Calculations on Ni3Rh3V2 (Pmmm) with r²SCAN yield a rigidity modulus of 121 GPa, an elastic modulus of 310 GPa, a Poisson's ratio ν of 0.28, a crystal density of 9.91 g/cm^3, a bulk modulus of 235 GPa and a universal elastic anisotropy index of 0.49. Calculations on BaIn2GaGe (Imm2) with r²SCAN yield a rigidity modulus of 19.8 GPa, an elastic modulus of 51.8 GPa, a Poisson's ratio ν of 0.31, a crystal density of 6.30 g/cm^3, a bulk modulus of 45.8 GPa and a universal elastic anisotropy index of 2.3. Calculations on MoAl12 (Im-3) with r²SCAN yield a rigidity modulus of 64.4 GPa, an elastic modulus of 158 GPa, a Poisson's ratio ν of 0.23, a crystal density of 3.26 g/cm^3, a bulk modulus of 96.1 GPa and a universal elastic anisotropy index of 0.00. In experiments on it, the density is 3.28 g/cm³ (pycnometric). Calculations on Ti2MnGa (P4/mmm) with r²SCAN yield a rigidity modulus of 83.4 GPa, an elastic modulus of 214 GPa, a Poisson's ratio ν of 0.28, a crystal density of 6.44 g/cm^3, a bulk modulus of 161 GPa and a universal elastic anisotropy index of 0.31. Calculations on Y2Rh3PdIn2 (P3m1) with r²SCAN yield a rigidity modulus of 39.5 GPa, an elastic modulus of 107 GPa, a Poisson's ratio ν of 0.35, a crystal density of 8.74 g/cm^3, a bulk modulus of 119 GPa and a universal elastic anisotropy index of 0.10. With r²SCAN, we obtain for FeRh3Zn2 (P4/mmm) a rigidity modulus of 92.1 GPa, an elastic modulus of 240 GPa, a Poisson's ratio ν of 0.30, a crystal density of 10.3 g/cm^3, a bulk modulus of 203 GPa and a universal elastic anisotropy index of 0.44. With r²SCAN, we obtain for Ga3NiSc3Si2 (P-62m) a rigidity modulus of 68.5 GPa, an elastic modulus of 170 GPa, a Poisson's ratio ν of 0.24, a crystal density of 5.23 g/cm^3, a bulk modulus of 110 GPa and a universal elastic anisotropy index of 0.51. Calculations on La2Cr2Si2N (C2/m) with r²SCAN yield a rigidity modulus of 66.2 GPa, an elastic modulus of 161 GPa, a Poisson's ratio ν of 0.22, a crystal density of 5.76 g/cm^3, a bulk modulus of 95.1 GPa and a universal elastic anisotropy index of 0.32. With r²SCAN, we obtain for AlPd3Zn2 (P-3m1) a rigidity modulus of 32.3 GPa, an elastic modulus of 90.8 GPa, a Poisson's ratio ν of 0.41, a crystal density of 9.42 g/cm^3, a bulk modulus of 164 GPa and a universal elastic anisotropy index of 19. Calculations on AgGa4Pt3Sr2 (P-4m2) with r²SCAN yield a rigidity modulus of 22.6 GPa, an elastic modulus of 62.8 GPa, a Poisson's ratio ν of 0.39, a crystal density of 9.43 g/cm^3, a bulk modulus of 96.0 GPa and a universal elastic anisotropy index of 1.3. Calculations on 3C-SiC (F-43m) with r²SCAN yield a rigidity modulus of 203 GPa, an elastic modulus of 469 GPa, a Poisson's ratio ν of 0.16, a crystal density of 3.22 g/cm^3, a bulk modulus of 227 GPa and a universal elastic anisotropy index of 0.49. Experimentally, it has a shear modulus of 192 GPa (zinc blende (3C, beta), quoted earlier experiment), a Young's modulus of 390 GPa (β, zincblende, approximate), a Poisson's ratio of 0.16 (β, cubic, polycrystal, chemical vapor deposited), a density of 3.21 g/cm³ (β, cubic, theoretical) and a bulk modulus of 224 GPa (β (cubic)). Calculations on La2MoCrC3 (Cm) with r²SCAN yield a rigidity modulus of 61.3 GPa, an elastic modulus of 156 GPa, a Poisson's ratio ν of 0.28, a crystal density of 6.88 g/cm^3, a bulk modulus of 114 GPa and a universal elastic anisotropy index of 0.94. With r²SCAN, we obtain for CIn2La6 (Fm-3m) a rigidity modulus of 26.4 GPa, an elastic modulus of 65.2 GPa, a Poisson's ratio ν of 0.23, a crystal density of 6.48 g/cm^3, a bulk modulus of 40.6 GPa and a universal elastic anisotropy index of 0.02. With r²SCAN, we obtain for Mg2AuZn (P21/m) a rigidity modulus of 32.3 GPa, an elastic modulus of 83.1 GPa, a Poisson's ratio ν of 0.29, a crystal density of 7.17 g/cm^3, a bulk modulus of 60.5 GPa and a universal elastic anisotropy index of 0.88. With r²SCAN, we obtain for Ir3RhSi4 (Pm) a rigidity modulus of 110 GPa, an elastic modulus of 286 GPa, a Poisson's ratio ν of 0.29, a crystal density of 11.8 g/cm^3, a bulk modulus of 221 GPa and a universal elastic anisotropy index of 0.65. With r²SCAN, we obtain for SrAuTeO6 (C2) a rigidity modulus of 40.8 GPa, an elastic modulus of 107 GPa, a Poisson's ratio ν of 0.31, a crystal density of 6.38 g/cm^3, a bulk modulus of 85.6 GPa and a universal elastic anisotropy index of 0.74.